First-principles data

orthorhombic AlB3N2P2 (Pmm2) / PBE+D3(BJ) / lattice constant a: 3.019 Å / lattice constant b: 6.547 Å / lattice constant c: 5.348 Å / density: 2.346 g/cm³ / mean distance to the nearest neighbour: 1.611 Å
cubic LaCu (Pm-3m) / PET-OMAD-S (machine-learned potential) / bulk modulus: 63 GPa
trigonal W2MoS6 (P3m1), +3% (0001) biaxial strain / PET-MAD-S 1.6+D3(BJ) (machine-learned potential) / lowest optical phonon at the zone centre (negative if imaginary): 22.53 cm⁻¹
rhombohedral IrCo3Si4 (R3), -2% (0001) biaxial strain / PBE / calculated band gap: 0.00 eV
tetragonal Pb2TiNbO6 (P4/mmm) / LDA / magnetic moment: 0.00 μB/atom
orthorhombic titanium orthosilicate (Cmmm) / rSCAN / calculated band gap: 1.52 eV
LiAg2Sn (Pm-3m) / LDA (remark: doubtful: it includes the strain energy of another functional's geometry) / energy relative to the Fm-3m order: 67.88 meV/atom
iron monoselenide, 2D form / PW91+SOC (remark: doubtful) / density of states within about 0.2 eV of the Fermi level: 0.699 states/eV per atom
tetragonal ordered Cd0.5Zn2.5P2 (P-42m) / PET-OMat-S (machine-learned potential) (remark: without LO-TO splitting) / highest zone-center phonon: 352 cm-1
antifluorite Mg2Sn (Fm-3m) / PBEsol (remark: without LO-TO splitting) / highest zone-center phonon: 217 cm-1 [measured: highest zone-centre phonon 221 cm⁻¹ (antifluorite, ceramic, 300 K, Raman spectroscopy)]
orthorhombic K6Cl5I (Cmmm) / PET-OMAD-S (machine-learned potential) / volume: 32.8 Å³/atom
cadmium difluoride, 2D form, +1.6% uniaxial strain along the shortest lattice vector / r2SCAN / energy relative to the unstrained cell: 0.881 meV/atom / uniaxial stress, positive in tension: 0.659 N/m